First-principles data

Q: What does r2SCAN meta-GGA give for CaMgPd in Pnma?
A: The bulk elastic modulus is 55 GPa.

Task: estimate the r2SCAN meta-GGA result for Ru₃Th in P6₃/mmc.
Answer: bulk elastic modulus 157 GPa

Q: What does r2SCAN meta-GGA give for MgTa2N4 in Fd-3m?
A: The bulk elastic modulus is 214 GPa.

Q: What does r2SCAN meta-GGA give for Sn₂Cs₂O₃ in I2₁3?
A: The bulk elastic modulus is 22 GPa.

Q: What does r2SCAN+rVV10 give for roquesite (InCuS₂)?
A: The bulk elastic modulus is 77 GPa.
Experiment gives it a bulk modulus of 71.1 GPa (chalcopyrite).

Task: estimate the r2SCAN meta-GGA result for GaV₄C₃ in P6₃/mmc.
Answer: bulk elastic modulus 237 GPa

Q: What does r2SCAN meta-GGA give for WNbTi₂C₄ in I4̄m2?
A: The bulk elastic modulus is 311 GPa.

Q: What does r2SCAN meta-GGA give for Ni2Ga2Al in P-3m1?
A: The bulk elastic modulus is 145 GPa.

Q: What does DFT (PBEsol) give for Os₄Ti₃Ge in Im3̄m?
A: The bulk elastic modulus is 273 GPa.

Task: estimate the r2SCAN+rVV10 result for NH₄Mo₇S₁₄·3NH₃ in P3.
Answer: bulk elastic modulus 30 GPa

Task: estimate the r2SCAN meta-GGA result for Ti2TaAu2C2 in R-3m.
Answer: bulk elastic modulus 188 GPa

Q: What does r2SCAN meta-GGA give for AlTi2Nb26S48 in P-31m?
A: The bulk elastic modulus is 77 GPa.

Task: estimate the DFT (PBEsol) result for Ba3Sr2Sc4NbO13 in P4/mmm.
Answer: bulk elastic modulus 131 GPa

Task: estimate the r2SCAN meta-GGA result for Er2Sn2O7 in Fd-3m.
Answer: bulk elastic modulus 193 GPa
Experimentally, Er2Sn2O7 (Fd-3m) has a bulk modulus of 193.5 GPa (powder, ultrasonic resonance).

Q: What does r2SCAN meta-GGA give for GaReSi in Fdd2?
A: The bulk elastic modulus is 225 GPa.

Task: estimate the r2SCAN meta-GGA result for AgPd₆Ca in P6₃/mmc.
Answer: bulk elastic modulus 134 GPa

Q: What does r2SCAN meta-GGA give for Al₂Au₂Rh in I4/mmm?
A: The bulk elastic modulus is 170 GPa.

Task: estimate the r2SCAN meta-GGA result for ReMo₂AuBi₄O₁₆ in P1.
Answer: bulk elastic modulus 31 GPa

Q: What does r2SCAN+U give for InFe₁₅YSi₁₅O₄₈ in P1?
A: The bulk elastic modulus is 79 GPa.

Task: estimate the r2SCAN meta-GGA result for Pt₃Fe₅ in Cmmm.
Answer: bulk elastic modulus 201 GPa

Task: estimate the r2SCAN+rVV10 result for GaIn₃GeTe₄ in Pa3̄.
Answer: bulk elastic modulus 28 GPa

Task: estimate the r2SCAN meta-GGA result for Sc₃CsTe₄ in P3̄m1.
Answer: bulk elastic modulus 42 GPa

Q: What does r2SCAN meta-GGA give for Al₈Co₂ZrHfSb₄ in I4/mmm?
A: The bulk elastic modulus is 87 GPa.

Q: What does r2SCAN meta-GGA give for SnHfO₄ in Cmmm?
A: The bulk elastic modulus is 216 GPa.